First-principles data

r²SCAN predicts that Hf2CrIn (space group #123) (+0.8% [100] uniaxial strain) has a mean atomic volume of 19 Å³/atom.

DFT-LDA gives Ni2Al (space group #140) (under 8 GPa) a mean atomic volume of 11 Å³/atom.

In the lab, unstrained WP2 (C2/m) shows a volume of 14.60 Å³/atom (diffraction). HSE predicts that WP2 (space group C2/m) (-3% uniaxial strain along [100]) has a mean atomic volume of 14 Å³/atom.

HSE06+D3(BJ) gives ZnSb2S (space group R3m) a mean atomic volume of 26 Å³/atom.

Measurements on unstrained TiCr2 (P63/mmc) find a volume of 14.05 Å³/atom (diffraction). OFR2 predicts that C15 TiCr2 (biaxial ε_∥ = -1.5%, (001) plane) has a mean atomic volume of 13 Å³/atom.

Experiment gives TiS3 (P21/m) a volume of 18.12 Å³/atom (293 K, diffraction). rVV10 predicts that TiS3 (space group #63) has a mean atomic volume of 19 Å³/atom.

r²SCAN predicts that Pb2CaS3 (space group #164) has a mean atomic volume of 26 Å³/atom.

r2SCAN+D3(BJ)-ATM gives monoclinic AlNbO4 a mean atomic volume of 12 Å³/atom.

HSE gives Ti6HfNb2In3 (space group #65) (biaxial ε_∥ = -2.4%, (001) plane) a mean atomic volume of 18 Å³/atom.

MACE-MPA-0 (machine-learned potential) gives Ba4AlGa3O10 (space group Fmm2) a mean atomic volume of 16 Å³/atom.

GGA-PBEsol gives ordered Cd0.75Hg0.25S0.5Se0.5 (space group #160) (biaxial ε_∥ = +3%, (10-10) plane) a mean atomic volume of 27 Å³/atom.

In experiments on HgSe (F-43m), the volume is 28.15 Å³/atom (diffraction). PET-MAD-S 1.6+D3(BJ) (machine-learned potential) predicts that zinc-blende HgSe (space group F-43m) has a mean atomic volume of 29 Å³/atom.

GGA-PBEsol gives BaPbCdO2Br2 (space group #8) a mean atomic volume of 24 Å³/atom.

AM05 gives HfZrCrMo3 (space group #160) a mean atomic volume of 17 Å³/atom.

As measured, KNbO3 (P4mm) has a volume of 12.98 Å³/atom (diffraction). r²SCAN predicts that rhombohedral KNbO3 (space group #160) has a mean atomic volume of 13 Å³/atom.

GGA-PBEsol predicts that Y3ScC2 (space group R-3m) has a mean atomic volume of 21 Å³/atom.

HSE predicts that Pd5ZnSe (space group #123) has a mean atomic volume of 16 Å³/atom.

HSE gives Zr2NiSn (space group P21/m) a mean atomic volume of 20 Å³/atom.

r²SCAN gives Ir2CoNi (space group C2/m) a mean atomic volume of 13 Å³/atom.

vdW-DF3-opt2 gives MoIrGe (space group F-43m) a mean atomic volume of 17 Å³/atom.

PET-OMAD-S (machine-learned potential) gives MgLu3C (space group #221) a mean atomic volume of 22 Å³/atom.

DFT-LDA predicts that ZrOHI (space group R-3m) (at 8 GPa) has a mean atomic volume of 14 Å³/atom.

DFT-LDA gives VFeBi (space group #194) (remark: doubtful) a mean atomic volume of 15 Å³/atom.

GGA-PBEsol predicts that Mg2NiN2 (space group #12) (biaxial ε_∥ = +3%, (001) plane) has a mean atomic volume of 12 Å³/atom.

GGA-PBEsol gives Ag2GaBS4 (space group #82) a mean atomic volume of 18 Å³/atom.

r²SCAN predicts that ordered Na0.75Li1.25S (space group #6) has a mean atomic volume of 18 Å³/atom.

r²SCAN gives NbPd4 (space group I4/m) (-1% biaxial strain in the (001) plane) a mean atomic volume of 15 Å³/atom.

r2SCAN+rVV10 gives Ta2CN (space group #156) (biaxial ε_∥ = -2%, (0001) plane) a mean atomic volume of 13 Å³/atom.

GFN1-xTB (tight binding) gives Ga5AlN6 (space group #156) a mean atomic volume of 13 Å³/atom.

GFN1-xTB (tight binding) predicts that 3R-MoSe2 (space group #160) (-1.6% [0001] uniaxial strain) (remark: doubtful: it relaxed to a cell whose proportions differ from the given one's by over 8%) has a mean atomic volume of 20 Å³/atom.

rMS-RPBEl gives HfZrHgIn (space group #139) (under 15 GPa) a mean atomic volume of 19 Å³/atom.

HSEsol gives Sc3CdGa2 (space group #123) a mean atomic volume of 19 Å³/atom.